First-principles data

gamma-cuprous bromide [F-43m] (+2% strain applied along the [111] axis) was studied in PET-OMAD-S (machine-learned potential), where its average volume per atom equals 21.9 Å^3/atom. Experiment gives unstrained CuBr (F-43m) a volume of 23.03 Å³/atom (diffraction).
mercury thiogallate [I-4] (at the lattice parameters of HgGa2Se4) was studied in PET-OMat-S (machine-learned potential), where its C44 equals 23.97 GPa, its Poisson's ratio ν_H in the Hill approximation equals 0.167, its polycrystalline longitudinal sound velocity equals 3.399 km/s, its S-wave velocity of the polycrystalline material equals 2.149 km/s and its Debye temperature (elastic) equals 234.0 K.
Within PBE, ordered ZnTe0.5Se0.5 [P-4m2] (biaxially strained by +0.5% in the (100) plane) (remark: doubtful) is found to have a static k value of 11.9.
Within r2SCAN, RhCuAl4 [P4/mmm] (10 GPa) is found to have an electronic density of states near the Fermi level (within about 0.2 eV) of 0.396 states/eV per atom.
Within PBE, VNi2 [I4/mmm] (remark: without LO-TO splitting) is found to have an ω_max(Γ) of 266 cm^-1.
Within PBE, CdZnO2 [R3m] (+2% uniaxial strain along [0001]) is found to have a total energy per atom referenced to zero strain of 2.425 meV/atom and a uniaxial tensile stress (negative in compression) of 2.802 GPa.
Within PBE, BaSrZr2O6 [R3m] is found to have an effective mass of electrons of 0.56 m_0.
Within PBE, ZrMn6Ga6 [Immm] is found to have a total magnetic moment per atom of 0.69 μ_B/atom.
Cd2Ge2N3Cl3 [R3] was studied in r2SCAN, where its average volume per atom equals 16.7 Å^3/atom.
Co2PdPtCu4 [P4mm] (at 15 GPa) was studied in WC, where its total magnetic moment per atom equals 0.46 μ_B/atom.
V2Ni [Fm-3m] was studied in MEAM (force field), where its bulk modulus B equals 148 GPa.
Within LAK, HfSn2S3Se3 [P3m1] is found to have an effective mass of electrons of 0.48 m_0.
Within PBE, Pb2SiN2Cl2 [C2/m] (2 GPa) is found to have a calculated direct gap E_g,dir of 2.466 eV.
A nanosheet of TiPt2S2Se4 (-1% uniaxial strain along the shortest lattice vector) was studied in LDA (remark: doubtful), where its ionization energy equals 5.73 eV.
Al2B2N3P [Amm2] was studied in PBE (remark: doubtful: the gap is so narrow that the bands may be inverted), where its hole effective mass m_h* harmonically averaged over directions equals 0.533 m_0.
CuAl2-type chromium diantimonide (ferromagnetic (110) planes stacked antiferromagnetically) was studied in revTPSS, where its total magnetic moment per atom equals 0.00 μ_B/atom. In the lab, CrSb2 (I4/mcm) shows a saturation moment per atom of 0.4 μB (saturation moment).
Nb2MnCoSb2 [R3m] (+3% uniaxial strain along [11-20], other dimensions held) was studied in SevenNet-0 (machine-learned potential), where its total energy per atom referenced to zero strain equals 8.715 meV/atom and its uniaxial tensile stress (negative in compression) equals 4.831 GPa.
Within SevenNet-l3i5+D3(BJ) (machine-learned potential), In2GaAlP4 [P1] (ordered P1 structure with 50% unlike-atom pairs) is found to have an energy difference ΔE with respect to the Cm arrangement having 46% dissimilar-atom pairs of -10.31 meV/atom.
Within WC, AlInAu2Sb4 [P222] (on the lattice of AlInGa2Sb4) is found to have a calculated E_gap of 0.00 eV.
ZrTiCu2 [Amm2] (+1.6% biaxial strain in the (100) plane, other dimensions held) was studied in PBEsol, where its mean nearest-neighbour (NN) spacing equals 2.584 Å, its d_min(Zr–first shell) equals 2.718 Å and its maximum distance from Zr to its first-shell neighbors equals 3.202 Å.
SrCaSb4O12 [P-31m] was studied in MACE-MPA-0 (machine-learned potential), where its formation energy from the elements equals -2.10 eV atom⁻¹.
moissanite-6H (silicon carbide) (-1.5% strain applied along the [0001] axis) was studied in non-SCC DFTB (tight binding), where its total energy per atom referenced to zero strain equals 3.813 meV/atom and its uniaxial tensile stress (negative in compression) equals -7.936 GPa.
Within PBE+D3(BJ), LiInBr2I2 [P2/m] is found to have a calculated density of 4.814 g/cm3, a mean nearest-neighbour (NN) spacing of 2.769 Å, a lattice parameter a of 6.640 Å, a b-axis length of 4.086 Å, a c-axis lattice parameter of 6.858 Å and a lattice parameter β (conventional cell) of 97.05 degrees.
Within LDA, ZrTiO4 [P21] (+3% uniaxial strain along [010]) is found to have a calculated E_gap of 2.45 eV. Measurements on unstrained ZrTiO4 (alloy, Pbcn) find a band gap of 3.65 eV (diffuse reflectance at room temperature).
Ti3Ir3GeSi2 [P-6] was studied in BLYP (remark: doubtful: it includes the strain energy of another functional's geometry), where its formation energy from the elements equals -0.75 eV atom⁻¹.
BaPbF4 [P4/nmm] was studied in r2SCAN+D3(BJ), where its lattice parameter a equals 4.536 Å, its c-axis lattice parameter equals 9.968 Å, its calculated density equals 6.810 g/cm3 and its mean nearest-neighbour (NN) spacing equals 2.379 Å.
CuSnS2 [P4mm] was studied in LDA, where its calculated E_gap equals 0.00 eV.
Within PBE, B2 TiRu [Pm-3m] (biaxially strained by +3.6% in the (111) plane) is found to have an average volume per atom of 15.2 Å^3/atom. Experiment gives unstrained TiRu (Pm-3m) a volume of 14.42 Å³/atom (diffraction).
Within PBEsol, GaAlPSb [I-4m2] is found to have an average volume per atom of 24.3 Å^3/atom.
ordered Sn0.5Ge0.5Se2 [P2/m] was studied in PBE+D3(BJ), where its lattice parameter a equals 5.930 Å, its b-axis length equals 3.721 Å, its c-axis lattice parameter equals 6.465 Å, its calculated density equals 5.904 g/cm3, its mean nearest-neighbour (NN) spacing equals 2.619 Å and its lattice parameter β (conventional cell) equals 90.04 degrees.
Zn2GeSiN4 [P21] was studied in PET-OMAD-S (machine-learned potential), where its formation energy from the elements equals -0.63 eV atom⁻¹.
Within PBEsol, rock-salt hafnium monocarbide (+1.5% strain applied along the [001] axis) is found to have an electronic density of states near the Fermi level (within about 0.2 eV) of 0.144 states/eV per atom, a total energy per atom referenced to zero strain of 3.908 meV/atom and a uniaxial tensile stress (negative in compression) of 7.120 GPa.